Computed values

Formula & Space group & Case & Functional & Result & expt. \\
\hline
Cs$_{4}$ZrTe$_{3}$Se & P2$_{1}$/m & - & r²SCAN+rVV10 with independent particles and HSE06's gap & IPA optical dielectric constant 4.64; ν$_{d}$ 7.4; polarization anisotropy of the absorption onset 0.13 eV; theoretical maximum solar cell efficiency for a film 500 nm thick 3.4 %; absorption coefficient at 589 nm 0.00 per μm & - \\
K$_{2}$AsP$_{2}$ & Fmmm & - & r²SCAN+rVV10 with independent particles and HSE06's gap & IPA optical dielectric constant 6.97; polarization anisotropy of the absorption onset 0.49 eV; absorption coefficient at 589 nm 27.08 per μm & - \\
CsCuTiSe3 & Cmc21 & gap: own, wavelength: 589, thickness: 500 & r²SCAN+rVV10 with independent particles and r²SCAN+rVV10's gap & IPA optical dielectric constant 10.29 & - \\
Cs$_{5}$Hg$_{6}$Sn$_{5}$F$_{29}$ (cesium mercury tin fluoride) & P2/m & - & r²SCAN with independent particles and HSE06's gap & IPA optical dielectric constant 2.91; polarization anisotropy of the absorption onset 1.84 eV; theoretical maximum solar cell efficiency for a film 500 nm thick 1.0 %; absorption coefficient at 589 nm 0.00 per μm & - \\
ordered Ba$_{2}$NBr$_{0.8}$Cl$_{0.2}$ & R$\bar{3}$m & - & an independent-particle absorption spectrum (r²SCAN+rVV10, shifted to HSE06's gap) & IPA optical dielectric constant 4.84; long-wavelength birefringence in the independent-particle approximation 0.009; n(0) (IPA) 2.20; polarization anisotropy of the absorption onset 0.29 eV; calculated offset of the absorption edge above E$_{g}$ 0.49 eV & - \\
AgInI$_{2}$ (silver indium iodide) & I4/mcm & - & r²SCAN+rVV10 with independent particles and r²SCAN+rVV10's gap & IPA optical dielectric constant 7.29; polarization anisotropy of the absorption onset 0.05 eV & - \\
KNaAu2H6 & P4/nmm & - & an independent-particle absorption spectrum (r²SCAN, shifted to HSE06's gap) & IPA optical dielectric constant 8.78; long-wavelength birefringence in the independent-particle approximation 0.840; n(0) (IPA) 2.96; polarization anisotropy of the absorption onset 0.77 eV; calculated offset of the absorption edge above E$_{g}$ 0.05 eV & - \\
BaNb$_{2}$WSe$_{6}$ (barium niobium tungsten selenide) & P$\bar{6}$2m & - & r²SCAN+rVV10 with independent particles and r²SCAN+rVV10's gap & IPA optical dielectric constant 10.95; polarization anisotropy of the absorption onset 0.59 eV & - \\
alpha-GeTe & - & - & r²SCAN+rVV10 with independent particles and G0W0's gap & IPA optical dielectric constant 33.27 & electronic permittivity = 36 (295 K) \\
SnS & P21/m & gap: HSE06, wavelength: 589, thickness: 500 & r²SCAN with independent particles and HSE06's gap & IPA optical dielectric constant 15.06 & SnS (Pnma): electronic permittivity = 19 (single crystal, along b, 300 K, oscillator fit to polarised far-infrared reflectivity) \\
NbSeBr$_{3}$ & P6$_{3}$/m & - & an independent-particle absorption spectrum (r²SCAN+D4, shifted to HSE06's gap) & IPA optical dielectric constant 7.00; polarization anisotropy of the absorption onset 0.16 eV; calculated offset of the absorption edge above E$_{g}$ 0.05 eV & - \\
Li$_{4}$SrP$_{2}$ (lithium strontium phosphide) & R$\bar{3}$m & - & r²SCAN+rVV10 with independent particles and HSE06's gap & IPA optical dielectric constant 6.76; polarization anisotropy of the absorption onset 0.01 eV; absorption coefficient at 589 nm 0.00 per μm & - \\
Sr$_{2}$Ca$_{2}$SbBr$_{5}$ & Immm & - & r²SCAN+rVV10 with independent particles and HSE06's gap & IPA optical dielectric constant 4.27; polarization anisotropy of the absorption onset 1.01 eV; theoretical maximum solar cell efficiency for a film 500 nm thick 19.5 %; absorption coefficient at 589 nm 0.56 per μm & - \\
MoSi2-type OsAl$_{2}$ & - & gap: HSE06, wavelength: 589, thickness: 500 & r²SCAN with independent particles and HSE06's gap & IPA optical dielectric constant 13.72 & - \\
LaOBr$_{3}$ & Cmc2$_{1}$ & - & r²SCAN+rVV10 with independent particles and HSE06's gap & IPA optical dielectric constant 4.16; polarization anisotropy of the absorption onset 1.57 eV; theoretical maximum solar cell efficiency for a film 500 nm thick 1.7 %; absorption coefficient at 589 nm 0.00 per μm & - \\
K$_{2}$NbP$_{2}$ (potassium niobium phosphide) & Ibam & - & r²SCAN+rVV10 with independent particles and HSE06's gap & IPA optical dielectric constant 8.60; polarization anisotropy of the absorption onset 0.77 eV; absorption coefficient at 589 nm 5.14 per μm & - \\
SbSeBr & Pnma & - & r²SCAN+rVV10 with independent particles and HSE06's gap & IPA optical dielectric constant 8.91; polarization anisotropy of the absorption onset 0.21 eV; theoretical maximum solar cell efficiency for a film 500 nm thick 14.6 %; absorption coefficient at 589 nm 0.00 per μm & - \\
NaCu$_{3}$O$_{2}$ (sodium copper oxide) & Ibam & - & an independent-particle absorption spectrum (r²SCAN, shifted to HSE06's gap) & IPA optical dielectric constant 5.59; long-wavelength birefringence in the independent-particle approximation 0.156; n(0) (IPA) 2.36; polarization anisotropy of the absorption onset 0.40 eV; calculated offset of the absorption edge above E$_{g}$ 0.14 eV & - \\
Li$_{2}$TiS$_{3}$ (lithium titanium sulfide) & C2/m & - & an independent-particle absorption spectrum (r²SCAN+D4, shifted to HSE06's gap) & IPA optical dielectric constant 8.75; long-wavelength birefringence in the independent-particle approximation 0.327; n(0) (IPA) 2.96; calculated offset of the absorption edge above E$_{g}$ 0.36 eV & - \\
SrSnS$_{2}$ (strontium tin sulfide) & Pm & - & r²SCAN with independent particles and vdW-DF3-opt2's gap & IPA optical dielectric constant 11.76; polarization anisotropy of the absorption onset 0.64 eV & - \\
KBaSiP$_{2}$ & Fmmm & gap: HSE06, wavelength: 589, thickness: 50 & r²SCAN with independent particles and HSE06's gap & IPA optical dielectric constant 8.23 & - \\
Zn6Ge3Se5S7 & P1 & - & r²SCAN with independent particles and HSE06's gap & IPA optical dielectric constant 6.19; polarization anisotropy of the absorption onset 0.03 eV; theoretical maximum solar cell efficiency for a film 500 nm thick 11.5 %; absorption coefficient at 589 nm 0.00 per μm & - \\
Rb$_{2}$NaGaSb$_{2}$ (rubidium sodium gallium antimonide) & Ibam & - & r²SCAN+rVV10 with independent particles and G0W0's gap & IPA optical dielectric constant 7.33; polarization anisotropy of the absorption onset 0.02 eV; theoretical maximum solar cell efficiency for a film 500 nm thick 20.0 %; absorption coefficient at 1064 nm 0.00 per μm & - \\
BaHf$_{2}$SnO$_{6}$ (barium hafnium tin oxide) & R3m & - & r²SCAN with independent particles and HSE06's gap & IPA optical dielectric constant 4.60; ν$_{d}$ 26.2; polarization anisotropy of the absorption onset 0.00 eV; absorption coefficient at 589 nm 0.00 per μm & - \\